Calculated properties

crystal & space group & system & theory & remark & result & observed \\
\hline
tetragonal ordered Hf₀.₅Zr₀.₅O₂ & P4̄m2 & (100)-plane biaxial strain: +3% & GGA-PBEsol & without LO-TO splitting & highest zone-center phonon 645 cm-1 & - \\
tetragonal Co₂NiCu₂Al₅ & P4mm & (001)-plane biaxial strain: -0.75% & GGA-PBEsol & - & magnetic moment 0.06 μB/atom & - \\
YNbO4 & P21 & - & MACE-MPA-0 (machine-learned potential) & without LO-TO splitting & highest zone-center phonon 721 cm-1 & YNbO4 (M fergusonite (monoclinic), C2/c): highest zone-centre phonon 815 cm⁻¹ (powder, Raman-active modes only, Raman spectroscopy) \\
cubic CdZn₂Sn & F4̄3m & - & GGA-PBE & doubtful: the k-mesh, or the interpolation on it, may be too coarse & density of states within about 0.2 eV of the Fermi level 0.339 states/eV per atom & - \\
orthorhombic NaYOS & Pmm2 & - & WC & doubtful & hole mass (harmonic mean over directions) 1.076 m_e & - \\
monoclinic Mg₆ZnO₇ & C2/m & (100)-plane biaxial strain: -0.5% & SevenNet-l3i5 (machine-learned potential) & - & energy relative to the unstrained cell 0.492 meV/atom; mean in-plane stress, positive in tension -1.624 GPa & - \\
NbRuCoNi & Pmmm & - & GGA-PBEsol & - & lattice constant a 3.656 Å; lattice constant b 3.711 Å; lattice constant c 3.719 Å; density 10.25 g/cm³; mean distance to the nearest neighbour 2.605 Å & - \\
hexagonal LaAl₃C₃ & P6₃/mmc & at p = 3 GPa & GGA-PBEsol & - & density of states within about 0.4 eV of the Fermi level 0.190 states/eV per atom & - \\
hexagonal MoCo₉ & P6̄m2 & at the lattice parameters of MoRh₉ & GGA-PBEsol & - & magnetic moment 1.53 μB/atom & - \\
Zr2PdNi & P4/mmm & - & WC & - & volume 17.0 Å³/atom & - \\
ScInN2 & R-3m & +2% biaxial strain in the (10-10) plane & GGA-PBE & - & lattice constant a 3.274 Å; lattice constant c 16.08 Å; density 6.171 g/cm³; mean distance to the nearest neighbour 2.271 Å; shortest distance from Sc to its first shell of neighbours 2.254 Å; longest distance from Sc to its first shell of neighbours 2.305 Å & - \\
orthorhombic ordered Hf₀.₂Zr₀.₄Ti₀.₄N & Immm & - & PET-OMat-S (machine-learned potential) & - & volume 11.1 Å³/atom & - \\
sinoite (disilicon dinitride oxide) & - & (010)-plane biaxial strain: -3.6% & GGA-PBEsol & - & longest distance from O to its first shell of neighbours 1.622 Å; strain normal to the (010) plane 1.418 % & - \\
shandite-type Ni3Sn2S2 & R-3m & at 20 GPa & DFT-LDA & - & volume 13.4 Å³/atom & Ni3Sn2S2 (R-3m) at ambient pressure: volume 16.19 Å³/atom (diffraction) \\
tetragonal ordered LiFeP₀.₅As₀.₅ & P4mm & AFM stacking of FM (110) layers & GGA-PBEsol & doubtful: it includes the strain energy of another functional's geometry & energy relative to the ferromagnetic start -22.67 meV per Fe atom & - \\
rhombohedral ordered Hg₀.₅Zn₀.₅S & R3m & - & Stillinger-Weber (force field) & - & shear modulus (Hill average) 28.24 GPa; Young's modulus (Hill average) 76.43 GPa; elastic constant C11 131.5 GPa; elastic constant C12 66.22 GPa; elastic constant C13 63.89 GPa; elastic constant C33 130.0 GPa & - \\